Relaxed structures from a DFT study of interstitial Pd in ZrO2 (Pca21)

They can include metastable forms and reference structures, such as a clean host or a free molecule. Learned potentials proposed many of the starting structures, and made any amorphous part.

A periodic cell (O64PdZr32), relaxed in r2SCAN with forces of up to 0.15 eV/Å left:
97
Lattice="10.5722 0 0 5.2861 -10.1442 0 5.2861 0 -10.1948" pbc="T T T"
Zr 10.719 -8.978 -10.175
Zr 8.098 -1.217 -10.185
Pd 13.573 -8.582 -9.913
O 14.728 -10.076 -8.96
O 19.919 -9.963 -8.926
O 11.962 -5.253 -8.918
O 17.26 -5.281 -8.922
O 9.335 -4.897 -8.92
O 14.612 -4.858 -8.936
O 12.038 -0.198 -8.929
O 6.65 -0.325 -8.831
O 16.546 -7.985 -8.386
O 8.602 -7.255 -8.361
O 5.973 -2.941 -8.351
O 11.283 -2.894 -8.371
O 8.645 -2.25 -8.384
O 13.915 -2.199 -8.356
O 11.203 -7.987 -8.328
O 13.849 -7.135 -8.115
Zr 18.347 -8.971 -7.65
Zr 10.38 -6.255 -7.643
Zr 15.679 -6.28 -7.649
Zr 7.747 -3.918 -7.65
Zr 13.047 -3.894 -7.633
Zr 5.109 -1.216 -7.646
Zr 10.417 -1.228 -7.634
Zr 12.937 -8.964 -7.502
O 9.128 -9.981 -6.381
O 14.401 -9.989 -6.379
O 6.497 -5.288 -6.359
O 11.787 -5.278 -6.369
O 9.138 -4.9 -6.366
O 14.446 -4.862 -6.355
O 11.781 -0.213 -6.383
O 6.454 -0.184 -6.314
O 7.22 -7.982 -5.835
O 9.85 -7.271 -5.829
O 15.159 -7.268 -5.796
O 7.215 -2.898 -5.824
O 12.491 -2.904 -5.827
O 4.575 -2.211 -5.806
O 9.856 -2.212 -5.812
O 12.468 -7.963 -5.725
Zr 10.682 -8.957 -5.06
Zr 16.01 -8.98 -5.137
Zr 8.077 -6.278 -5.104
Zr 13.406 -6.252 -5.103
Zr 5.445 -3.916 -5.095
Zr 10.727 -3.916 -5.093
Zr 8.081 -1.213 -5.09
Zr 13.377 -1.213 -5.12
O 9.329 -9.992 -3.856
O 14.643 -9.976 -3.834
O 6.723 -5.292 -3.806
O 12.008 -5.279 -3.824
O 9.348 -4.906 -3.823
O 14.664 -4.927 -3.804
O 6.705 -0.205 -3.816
O 11.985 -0.225 -3.833
O 5.983 -7.977 -3.37
O 8.667 -7.312 -3.311
O 13.935 -7.276 -3.265
O 6.009 -2.904 -3.289
O 11.279 -2.906 -3.27
O 3.362 -2.228 -3.304
O 8.646 -2.186 -3.265
O 11.27 -7.996 -3.222
Zr 7.739 -8.987 -2.616
Zr 13.082 -8.986 -2.579
Zr 7.755 -3.877 -2.577
Zr 13.067 -3.912 -2.557
Zr 5.13 -1.194 -2.584
Zr 10.427 -1.194 -2.554
Zr 5.154 -6.315 -2.52
Zr 10.416 -6.276 -2.547
O 9.217 -10.034 -1.377
O 14.464 -9.958 -1.282
O 11.803 -5.267 -1.279
O 6.481 -5.174 -1.279
O 3.857 -4.901 -1.268
O 9.162 -4.835 -1.298
O 1.234 -0.166 -1.269
O 6.568 -0.246 -1.29
O 7 -7.694 -1.017
O 4.569 -2.216 -0.762
O 12.542 -7.978 -0.743
O 4.533 -7.277 -0.698
O 9.92 -7.193 -0.706
O 1.932 -2.892 -0.739
O 7.237 -2.898 -0.706
O 9.893 -2.18 -0.713
Zr 10.875 -9 -0.038
Zr 13.368 -6.253 -0.007
Zr 8.059 -6.059 -0.026
Zr 5.412 -3.867 -0.003
Zr 10.754 -3.89 -0.009
Zr 8.115 -1.205 -0.016

A periodic cell (O64PdZr32, charge +3, atomic moments summing to 0.9 μB), relaxed in r2SCAN with forces of up to 0.33 eV/Å left:
97
Lattice="10.5722 0 0 5.2861 -10.1442 0 5.2861 0 -10.1948" pbc="T T T"
Zr 10.674 -8.951 -10.151
Zr 16.431 -8.961 -10.152
Zr 8.097 -1.384 -10.188
Zr 13.459 -1.247 -10.178
Pd 13.778 -8.764 -9.931
O 14.991 -10.053 -9.039
O 12.415 -10.006 -9.011
O 20.15 -10.066 -8.853
O 11.982 -5.217 -8.896
O 17.291 -5.215 -8.904
O 9.357 -4.867 -8.909
O 14.652 -4.864 -8.917
O 12.265 -0.106 -8.88
O 6.117 -2.733 -8.53
O 16.658 -7.908 -8.36
O 8.677 -7.291 -8.441
O 13.858 -7.211 -8.377
O 11.331 -2.839 -8.418
O 13.97 -2.253 -8.351
O 8.693 -2.214 -8.391
O 11.277 -7.916 -8.3
Zr 15.718 -6.246 -7.658
Zr 10.382 -6.245 -7.631
Zr 7.778 -3.888 -7.641
Zr 13.039 -3.886 -7.605
Zr 10.46 -1.229 -7.602
Zr 18.439 -8.911 -7.534
Zr 5.104 -1.305 -7.517
Zr 12.99 -8.773 -7.297
O 14.391 -10.011 -6.398
O 6.487 -5.282 -6.359
O 14.451 -4.897 -6.364
O 11.757 -0.182 -6.355
O 6.443 -0.127 -6.388
O 9.099 -10.027 -6.298
O 11.778 -5.284 -6.347
O 9.114 -4.899 -6.35
O 14.988 -7.375 -5.969
O 9.761 -7.333 -5.877
O 7.121 -2.84 -5.906
O 9.813 -2.237 -5.851
O 7.152 -7.954 -5.783
O 12.446 -2.901 -5.838
O 4.509 -2.254 -5.792
O 12.379 -7.916 -5.605
Zr 15.967 -8.975 -5.124
Zr 8.069 -6.265 -5.074
Zr 13.381 -6.202 -5.061
Zr 5.443 -3.931 -5.077
Zr 10.691 -3.914 -5.083
Zr 8.06 -1.217 -5.107
Zr 13.316 -1.242 -5.066
Zr 10.621 -8.981 -5.028
O 9.285 -10.001 -3.795
O 14.605 -9.974 -3.837
O 6.69 -5.265 -3.808
O 11.947 -5.308 -3.801
O 9.332 -4.929 -3.812
O 14.616 -4.907 -3.821
O 6.663 -0.225 -3.843
O 11.932 -0.226 -3.834
O 5.971 -7.962 -3.308
O 8.645 -7.313 -3.282
O 13.943 -7.279 -3.304
O 5.998 -2.894 -3.281
O 11.272 -2.892 -3.3
O 3.346 -2.234 -3.277
O 8.632 -2.209 -3.319
O 11.225 -8.034 -3.17
Zr 7.696 -9.015 -2.659
Zr 13.076 -8.997 -2.613
Zr 10.406 -6.293 -2.562
Zr 7.767 -3.875 -2.567
Zr 13.03 -3.924 -2.585
Zr 5.121 -1.213 -2.553
Zr 5.114 -6.277 -2.538
Zr 10.401 -1.186 -2.545
O 9.025 -10.06 -1.335
O 11.771 -5.322 -1.254
O 6.509 -5.238 -1.273
O 3.864 -4.879 -1.282
O 9.183 -4.897 -1.292
O 6.565 -0.255 -1.27
O 1.156 -0.137 -1.255
O 14.42 -9.952 -1.245
O 12.627 -7.904 -0.81
O 7.179 -7.795 -0.795
O 12.492 -2.944 -0.803
O 4.58 -2.22 -0.755
O 9.876 -2.227 -0.775
O 4.626 -7.237 -0.717
O 7.255 -2.921 -0.716
O 9.815 -7.376 -0.581
Zr 13.412 -6.201 -0.004
Zr 8.059 -6.017 0
Zr 5.448 -3.878 -0.007
Zr 10.75 -3.903 -0.029
